Calculated properties

Compound  Space group  Case  experimental value  Method  Remark  Average volume per atom [Å3/atom]
monoclinic Ge6SSe4Te  Cm  -  -  r2SCAN  -  24.1
Sc2Ni2Zn  Immm  -0.75% biaxial strain in the (010) plane  -  r2SCAN  -  15.6
Na5H4F  R-3m  -0.5% biaxial strain in the (0001) plane  -  r2SCAN  -  13.1
monoclinic PdHfZr2Si4  Pm  +1.2% uniaxial strain along [100]  -  r2SCAN  -  17.2
A15 AuTa3  Pm-3n  -  volume = 17.78 Å³/atom (diffraction)  OFR2  -  17.4
CdHgSSe  Ima2  +1% biaxial strain in the (001) plane  -  PBEsol  -  26.9
C5H8F4N2O  C2/c  at 2 GPa  C5H8F4N2O (C2/c) at ambient pressure: volume = 9.04 Å³/atom (93 K, diffraction)  r2SCAN+D3(BJ)  -  7.8
triclinic GaIn2Zn2Ge  P1  +1.6% biaxial strain in the (001) plane  -  HSE06  doubtful: this method may have relaxed the cell to another structure than the given one  20.8
tetragonal MnKCsCl4Br2  I-4m2  -  -  HSE06  -  30.9
orthorhombic ordered ZrI2.5Br0.5  Amm2  -  -  HSE06+D3(BJ)  -  34.9
rhombohedral Cd2Pb3S5  R3m  -  -  r2SCAN+rVV10  -  26.4
monoclinic GeH2Cl2  C2/m  -  -  rVV10  -  20.8
hexagonal AuCaAs  P-6m2  -1.2% uniaxial strain along [1-100]  -  MS-PBEl  -  23.1
Tl2Cu2STe  Amm2  -  -  PET-OMAD-S (machine-learned potential)  -  25.8
trigonal CuMgS2  P3m1  -  -  LDA  -  19.4
BaCdCu2P2  P-3m1  -  -  OFR2  -  19.0
cubic AlAg2NaH6  Fm-3m  -  -  PBEsol  -  10.2
LaYNi4Ga2  P-6m2  +1.2% biaxial strain in the (0001) plane  -  HSE06  -  17.4
rhombohedral Cd6BeTe7  R3  -  -  PBEsol  doubtful  31.8
orthorhombic CoIr2Ta  Ama2  -  -  LDA  -  13.6
rhombohedral Al2Co3Ti3  R32  -  -  PBEsol  -  13.2
orthorhombic Bi2TeO6  Cmce  -2% biaxial strain in the (100) plane  -  PBEsol  -  13.1
orthorhombic SbNO2F6  Cmmm  -  -  r2SCAN+D3(BJ)  doubtful  12.9
orthorhombic MoV4Ta  Cmmm  -  -  PET-OMat-S (machine-learned potential)  -  14.7
tetragonal RhTi2  I4/mmm  -3% uniaxial strain along [001]  -  SevenNet-l3i5 (machine-learned potential)  -  15.3
cubic ScN  -  +1% biaxial strain in the (001) plane  unstrained ScN (Fm-3m): volume = 10.94 Å³/atom (diffraction)  r2SCAN  -  11.6
cubic GeS  Fm-3m  at 2 GPa  GeS (Pnma) at ambient pressure: volume = 20.48 Å³/atom (diffraction)  r2SCAN+rVV10  -  18.8
trigonal Pt2VS6  P-3m1  at 2 GPa  -  rev-vdW-DF2  -  17.3
ErAuAg4  F-43m  -  -  r2SCAN  not the ground state  19.2
Zr2CrMnCo2  Cmcm  -1.5% biaxial strain in the (100) plane  -  SevenNet-l3i5 (machine-learned potential)  -  14.1
orthorhombic Ga2In2BAs5  Imm2  Imm2 order with 60% unlike pairs  -  PET-OMAD-S+D3(BJ) (machine-learned potential)  -  22.0
Ni5Al6  Immm  +2% biaxial strain in the (001) plane  -  PBEsol  -  12.8